Simulation summary

r2SCAN gives rhombohedral CaPbZrHfO6 in R3m a volume per atom of 14.2 A^3/atom.
PBEsol gives tetragonal HfZr2TiO8 (hafnium zirconium titanium oxide) in I-42m a volume per atom of 10.8 A^3/atom.
PBEsol predicts that monoclinic Mg2Zn2CdO5 (magnesium zinc cadmium oxide) in Cm has a volume per atom of 12.6 A^3/atom.
SevenNet-l3i5 (machine-learned potential) gives CuPt-ordered InGaSb2 a volume per atom of 33.3 A^3/atom.
PBE predicts that AlGaP2 in P-4m2 has a volume per atom of 20.9 A^3/atom.
PBE predicts that hexagonal titanium diboride has a volume per atom of 8.6 A^3/atom. Measurements on it find a volume of 8.55 Å³/atom (diffraction).
PBEsol predicts that tetragonal Mg2Ir5CoB2 (magnesium iridium cobalt boride) in P4/mbm has a volume per atom of 12.6 A^3/atom.
MACE-MPA-0 (machine-learned potential) gives orthorhombic TiIrO4 (titanium iridium oxide) in Cmmm a volume per atom of 11.1 A^3/atom.
PBE gives tetragonal Ba4HfZrSn2O12 in I4/mmm a volume per atom of 14.8 A^3/atom.
PET-MAD-S 1.6 (machine-learned potential) gives CuH2 in P42/mnm a volume per atom of 7.1 A^3/atom.
r2SCAN gives monoclinic Ti-Nb-Co-Al compound Ti2NbCo4Al5 in Pm a volume per atom of 13.5 A^3/atom.
PBE+D3(BJ) gives InVSe4 in P2/m a volume per atom of 22.0 A^3/atom.
PBEsol predicts that monoclinic In3GaN4 (indium gallium nitride) in Cm has a volume per atom of 14.4 A^3/atom.
PBEsol predicts that CdZnO2 in R3m has a volume per atom of 13.8 A^3/atom.
MACE-MPA-0+D3(BJ) (machine-learned potential) gives wurtzite gallium antimonide a volume per atom of 28.6 A^3/atom.
PBE predicts that rhombohedral Ru-Cu-Al compound RuCuAl4 in R-3m has a volume per atom of 16.7 A^3/atom.
LDA gives Hf2ZrNbO8 in C222 a volume per atom of 13.4 A^3/atom.
PBEsol predicts that tetragonal Pr-Au-Al compound PrAu2Al2 in P4/nmm has a volume per atom of 19.8 A^3/atom.
PBE predicts that orthorhombic Ti-Al compound TiAl4 in Immm has a volume per atom of 16.4 A^3/atom.
PET-OMat-S+D3(BJ) (machine-learned potential) gives Zn2SeS in P-4m2 a volume per atom of 21.0 A^3/atom.
PBE predicts that rock-salt indium phosphide in Fm-3m has a volume per atom of 21.1 A^3/atom. Measurements on InP (F-43m) find a volume of 25.41 Å³/atom (diffraction).
PET-MAD-S 1.6 (machine-learned potential) gives orthorhombic Sc3YGaN5 (scandium yttrium gallium nitride) in Cmcm a volume per atom of 11.7 A^3/atom.
MACE-MPA-0 (machine-learned potential) predicts that tetragonal Al-Ni compound AlNi in P4/mmm has a volume per atom of 12.0 A^3/atom. In experiments on AlNi (Pm-3m), the volume is 11.96 Å³/atom (diffraction).
PBEsol predicts that monoclinic HfZrO4 (HZO) in P2_1/m has a volume per atom of 11.0 A^3/atom.
LDA gives monoclinic In3Al3Ga2As8 (indium aluminum gallium arsenide) in Pm a volume per atom of 24.0 A^3/atom.
PBE gives orthorhombic Co2Ni4P3 (cobalt nickel phosphide) in Amm2 a volume per atom of 10.9 A^3/atom.
PBE predicts that tetragonal Cs2CaSnBr6 (cesium calcium tin bromide) in P4/mmm has a volume per atom of 39.9 A^3/atom.
LDA predicts that orthorhombic Ta2O5 (tantala) in Cmmm has a volume per atom of 13.6 A^3/atom. As measured, Ta2O5 (Pmmm) has a volume of 12.73 Å³/atom (diffraction).
PBEsol gives tetragonal Ag2Sb2TeSe3 in I4/mmm a volume per atom of 23.7 A^3/atom.
PET-MAD-S 1.6 (machine-learned potential) gives CsKSnCl6 in F-43m a volume per atom of 29.9 A^3/atom.
PET-OMat-S (machine-learned potential) predicts that tetragonal In3PAs2 in I-4m2 has a volume per atom of 28.6 A^3/atom.
PBEsol predicts that orthorhombic Na5LiC6 (sodium lithium carbide) in Imm2 has a volume per atom of 16.6 A^3/atom.